DFT results

According to PBEsol, wurtzite SiGe [P63mc] (at 2 GPa) has a calculated Eg (direct) of 0.471 eV. At the AM05 level, KI [Fm-3m] (-1.5% uniaxial strain along [110], other dimensions held) shows a calculated Eg (direct) of 4.074 eV. Experiment gives unstrained KI (rocksalt, Fm-3m) a band gap of 6.3 eV (80 K, direct, Γ15(3/2)-Γ1 interband threshold, optical absorption). According to HSE06@PBE, KAlZr2O6 [Amm2] (started as Cm) has a calculated Eg (direct) of 5.130 eV. According to GFN1-xTB (tight binding), 14H-SiC (-2.4% biaxial strain in the (0001) plane) has a calculated Eg (direct) of 2.830 eV. Experimentally, unstrained SiC (cubic, F-43m) has a smallest direct gap of 6.0 eV (300 K). At the revTPSS level, a sheet of WMoSe₄ (+2% biaxial strain in its plane) shows a calculated Eg (direct) of 1.292 eV. At the PBEsol level, trigonal HgZn₃Te₄ [P3m1] (+1.5% biaxial strain in the (11-20) plane) shows a calculated Eg (direct) of 0.187 eV. According to HSE06@PBE, a sheet of HfZr₂S₆ (+3% uniaxial strain in its plane, at right angles to a shortest lattice vector, other dimensions held) has a calculated Eg (direct) of 2.311 eV. According to RPBE, orthorhombic Ba₂In₂O₅ has a calculated Eg (direct) of 1.083 eV. Measurements on it find an optical gap of 2.94 eV (at an unstated temperature, by diffuse reflectance spectroscopy, on a polycrystal). At the PBEsol level, tetragonal LaLuSc₂O₆ [I4̄2m] shows a calculated Eg (direct) of 3.422 eV. At the PBE level, zinc-blende BAs shows a calculated Eg (direct) of 3.263 eV. In experiments on BAs (F-43m), the smallest direct gap is 4.12 eV (298 K, ellipsometry). According to GW (G₀W₀@PBE), tetragonal Al₄PSb₃ [P4̄m2] (+1.5% shear strain between [001] and [110]) has a calculated Eg (direct) of 1.351 eV. At the PBE0@PBE level, InGaAl2P4 [P-4m2] shows a calculated Eg (direct) of 3.070 eV. According to rSCAN, rhombohedral Ga₂PBr [R3m] has a calculated Eg (direct) of 1.716 eV. According to GW (G₀W₀@PBE), tetragonal TlGaS₂ [I4/mcm] has a calculated Eg (direct) of 1.424 eV. Experiment gives TlGaS2 (monoclinic, C2/c) a smallest direct gap of 2.62 eV (single crystal, low temperature, exciton peak plus estimated exciton binding energy, exciton absorption). According to HSE06, trigonal Y₂InN₃ [P3̄m1] has a calculated Eg (direct) of 3.095 eV. According to GFN1-xTB (tight binding), trigonal Mo₄SSe₇ [P3m1] (+0.8% biaxial strain in the (0001) plane) (remark: doubtful: it relaxed to a cell whose proportions differ from the given one's by over 8%) has a calculated Eg (direct) of 0.600 eV.